First-principles data

[AM05] AgAl5 (P4/mmm), Cd substituting for Al (site 1 of 3), 1 in 20 (remark: doubtful: it includes the strain energy of another functional's geometry): substitutional energy = 0.62 eV
[r²SCAN] intermetallic Au3In4 (I-43d) (remark: doubtful): density of states N(E) averaged over approximately EF ± 0.4 eV = 0.282 states/eV per atom
[r²SCAN] ScZr3O (scandium zirconium oxide) (Pm-3m): V/N = 18.9 Å³/atom
[PET-OMat-S (machine-learned potential)] Zr6BSb2 (P-62m): arithmetic mean of the Voigt and Reuss shear moduli = 63.93 GPa, polycrystalline Young's modulus (Hill) = 161.8 GPa, second-order elastic constant C11 = 199.6 GPa, second-order elastic constant C12 = 71.74 GPa, second-order elastic constant C13 = 82.79 GPa, second-order elastic constant C33 = 162.8 GPa
[PET-OMat-S (machine-learned potential)] Hf2ZrNbN3 (hafnium zirconium niobium nitride) (R3m) (remark: doubtful: the cell is unstable against strain in DFT): second-order elastic constant C44 = 63.10 GPa, Poisson's ratio from the Hill-averaged bulk and shear moduli = 0.314, polycrystalline longitudinal sound velocity = 5.534 km/s, polycrystalline transverse sound velocity = 2.883 km/s, elastic-constant Debye temperature TD = 405.8 K
[SG4] diyttrium carbide electride (11-20) surface, thickness t = 10.7 Å: workfunction = 2.65 eV; vs expt.: Y2C (R-3m): work function 2.9 eV (polycrystal, photoelectron spectroscopy)
[HSE06] Li2MnSiO4 (lithium manganese silicate) (Pmn21), neutral vacancy on the O sublattice (site 3 of 3), 32-atom supercell: maximum host-atom displacement Δr_max = 0.195 Å
[HSEsol+SOC] LaNbO4 (lanthanum niobate) (P2/c), (010) slab, thickness t = 11.3 Å: computed bandgap energy = 5.13 eV; vs expt.: bulk LaNbO4 (monoclinic fergusonite, C2/c): band gap 4.35 eV (powder, UV-vis diffuse reflectance)